{"formula": "GaB2Al3As6", "sg": "No. 157", "xc": "HSE06@PBE", "calculated E_gap [eV]": 1.28}
{"formula": "TiHfSi", "sg": "P63/mmc", "case": "+2.4% biaxial strain in the (0001) plane", "xc": "DFT-PBE", "energy relative to the unstrained structure [meV/atom]": 16.76, "direction-averaged in-plane stress σip (positive for tension) [GPa]": 6.436}
{"formula": "Mg3Zn2O5", "sg": "R-3m", "case": "+3% uniaxial strain along [0001]", "xc": "DFT-PBE", "average strain perpendicular to the loading direction [%]": -0.574}
{"formula": "La2MnAlO6", "sg": "No. 123", "case": "at a pressure of 4 GPa", "xc": "DFT-PBE", "remark": "doubtful: the average over energy may be far from the value at the Fermi level itself, and can even change the other way", "DOS within ~0.2 eV of EF [states/eV per atom]": 0.179, "spin polarisation of the electronic states near the Fermi level [%]": -35.69}
{"formula": "WMo3N4", "sg": "P-3m1", "case": "+4.5% biaxial strain in the (0001) plane", "xc": "PET-OMat-S (machine-learned potential)", "volume [Å3/atom]": 10.8}
{"formula": "Sn3Ge3Si2", "sg": "No. 25", "case": "[010] axis strained uniaxially by +2%", "xc": "PBE+D3(BJ)", "energy relative to the unstrained structure [meV/atom]": 3.101, "uniaxial tensile stress (negative in compression) [GPa]": 1.823}
{"formula": "SbPbS2", "sg": "P63/mmc", "xc": "RPBE", "calculated E_gap [eV]": 0.00}
{"formula": "HfTiN2", "sg": "P4/mmm", "xc": "PET-MAD-S 1.6 (machine-learned potential)", "ΔHf [eV/atom]": -1.93}
{"formula": "Cs3Bi7Se12", "sg": "Cm", "case": "+1% uniaxial strain along [100]", "xc": "DFT-PBE", "hole effective mass mh* harmonically averaged over directions [m0]": 0.300}
{"formula": "ReSTe", "sg": "No. 216", "case": "(001) biaxial strain, ε = -0.75%", "xc": "HSE06@PBE", "calculated lowest direct bandgap [eV]": 1.141}
{"formula": "B3SbP4", "sg": "No. 115", "xc": "GFN1-xTB (tight binding)", "calculated E_gap [eV]": 0.00}
{"formula": "PdCuAl4", "sg": "P4/mmm", "xc": "LDA (VWN)", "DOS within ~0.2 eV of EF [states/eV per atom]": 0.347}
{"formula": "AlCNi3", "sg": "No. 221", "case": "in the unit cell of MgCNi3", "xc": "TPSS", "total magnetic moment per atom [μB per atom]": 0.00}
{"formula": "Cs2FeAs2O7", "sg": "Cc", "xc": "DFT-r2SCAN", "maximum atom-resolved spin moment [μ_B]": 3.630}
{"formula": "CuBiTe2", "sg": "No. 160", "xc": "DFT-PBE", "volume [Å3/atom]": 33.6}
{"formula": "TiRuFe2O6", "sg": "No. 146", "xc": "DFT-PBE", "volume [Å3/atom]": 10.5}
{"formula": "cubic BaCl2", "sg": "Fm-3m", "case": "-1.5% uniaxial strain along [001]", "xc": "DFT-PBE", "calculated E_gap [eV]": 5.48}
{"formula": "TiGeSi", "sg": "No. 22", "xc": "DFT-r2SCAN", "DOS within ~0.2 eV of EF [states/eV per atom]": 0.346}
{"formula": "CsCl-type CoFe", "xc": "DFT-PBE", "DOS within ~0.2 eV of EF [states/eV per atom]": 0.689, "⟨vF⟩ [10⁵ m/s]": 3.995, "spin polarisation of the electronic states near the Fermi level [%]": -55.17, "maximum atom-resolved spin moment [μ_B]": 2.788, "observed": "ordered moment 2.9 μB (for Fe, ordered alloy, neutron diffraction and magnetometer)"}
{"formula": "WSeTe", "sg": "R3m", "xc": "rev-vdW-DF2", "calculated lowest direct bandgap [eV]": 1.373}
{"formula": "body-centered cubic Au", "xc": "DFT (LDA)", "remark": "doubtful", "volume [Å3/atom]": 16.7, "observed": "Au (Fm-3m): volume 16.96 Å³/atom (diffraction)"}
{"formula": "cubic perovskite CaHfO3", "sg": "No. 221", "case": "at a pressure of 3 GPa", "xc": "DFT-PBE", "hole effective mass mh* harmonically averaged over directions [m0]": 1.291}
{"formula": "BaPbHf2O6", "sg": "No. 123", "xc": "DFT-PBEsol", "conduction-band effective mass [m0]": 0.65}
{"formula": "Sr2SnZrO6", "sg": "No. 87", "xc": "MACE-MPA-0 (machine-learned potential)", "remark": "without LO-TO splitting", "ω_max(Γ) [1/cm]": 727}
{"formula": "Fe2CoMn", "sg": "No. 123", "xc": "rVV10", "density of states at the Fermi level [states/eV per atom]": 1.240, "⟨vF⟩ [10⁵ m/s]": 2.136, "spin polarisation of the electronic states near the Fermi level [%]": -4.25, "maximum atom-resolved spin moment [μ_B]": 2.230}
{"formula": "Li8SnO6", "sg": "No. 148", "xc": "DFT-PBEsol", "hole effective mass mh* harmonically averaged over directions [m0]": 2.095}
{"formula": "ScAlO3", "sg": "R3c", "case": "at 2.5 GPa", "xc": "DFT-r2SCAN", "calculated lowest direct bandgap [eV]": 5.493}
{"formula": "HfSnS2Se2", "case": "nanosheet", "xc": "DFT-r2SCAN", "lattice constant a [Å]": 3.713, "unit-cell parameter b [Å]": 6.556, "mean distance to the closest neighbouring atom [Å]": 2.604, "separation of the outermost nuclei along the surface normal [Å]": 3.191}
{"formula": "NiCuAl2", "sg": "No. 123", "case": "+3% uniaxial deformation along [001], cell otherwise fixed", "xc": "DFT-PBEsol", "lowest zone-center optical phonon frequency (negative if imaginary) [1/cm]": 139.8}
{"formula": "BiInSb2Te6", "case": "nanosheet, biaxial in-plane strain ε = -1.2%", "xc": "PBE+D3", "remark": "doubtful", "electron affinity (EA) [eV]": 4.51}
{"formula": "Ni5In4Sn", "sg": "Cm", "case": "on the lattice of Cu5In4Sn", "xc": "DFT-r2SCAN", "calculated E_gap [eV]": 0.00}
{"formula": "Sr3PCl3", "sg": "No. 221", "xc": "HSE03", "calculated E_gap [eV]": 2.13}